Calculated properties

Within LDA, divanadium pentoxide(0 1 0) surface [Pmmn, no. 59] (t_film = 5.8 Å) is found to have a valence band maximum below the vacuum level of 6.57 eV.

Within PBE, HfTiN [Pmn2₁, no. 31] is found to have a ΔE_f of -1.25 eV/atom.

HfTiN₂ [P3̄m1, no. 164] was studied in RPBE, where its electronic density of states near the Fermi level (within about 0.2 eV) equals 0.394 states/eV per atom and its mean magnitude of the group velocity on the Fermi surface equals 4.465 10⁵ m/s.

Br substituting for Cl (next to 1 Mg and 2 Zn) in a sheet of Mg2ZnCl6 (1 in 18) was studied in HSE06@PBE, where its conduction band minimum below the vacuum level equals 2.80 eV.

A neutral P-site vacancy (V_P) (next to 2 In and 4 Y) in Y₃InP₄ [Pm3̄m, no. 221] (32-atom supercell, elemental reference states) was studied in r2SCAN, where its energy of formation equals 1.98 eV.

As measured, PdPtF6 (R-3) has a volume of 13.11 Å³/atom (diffraction). Within PET-MAD-S 1.6 (machine-learned potential), PdPtF₆ [R3̄, no. 148] is found to have a volume per atom of 13.6 Å³ per atom.

CuPt-ordered Ga₂PAs was studied in PBE, where its volume per atom equals 22.6 Å³ per atom.

Within LDA, rock-salt YP [Fm-3m] is found to have a B_0 of 96 GPa.